| crystal | space group | case | method | result | measured |
|---|---|---|---|---|---|
| CdSbS2Br | C2/m, No. 12 | - | vdW-DF | atomic volume 27.0 Å³ per atom | volume = 24.56 Å³/atom (293 K, diffraction) |
| NbTaGe | Fmmm | - | HSE06 | atomic volume 17.1 Å³ per atom | - |
| Al5Mo3 | Cmmm, No. 65 | same cell size and shape as Ta3Al5 | PBEsol | resistivity ρ at 300 K 90.0 uOhm cm | - |
| SnCa2O4 | Pbam, No. 55 | - | HISS | calculated energy band gap 5.51 eV | band gap = 5.05 eV |
| ordered Ti1.5Zr0.5CAs | P3m1, No. 156 | - | TM | density of states within about 0.2 eV of the Fermi energy 0.658 states/eV per atom | - |
| GaZnNO | Pmc21, No. 26 | - | PBEsol | lowest zone-center optical phonon frequency (negative if imaginary) 105.7 cm^-1; isotropic average of the lattice thermal conductivity tensor at 300 K 37.46 W/(m K); Tr(κ_L)/3 at 300 K with zero isotopic mass variance 39.12 W/(m K) | - |
| PdFe3O | Pm-3m, No. 221 | - | MS-PBEl | density of states within about 0.2 eV of the Fermi energy 0.746 states/eV per atom; spin polarization near the Fermi level -71.35 %; largest atomic spin magnetic moment 2.764 μ_B | - |
| ZnAuZr2 | Pmmm, No. 47 | - | PET-OMat-S (machine-learned potential) | E_form -0.40 eV per atom | - |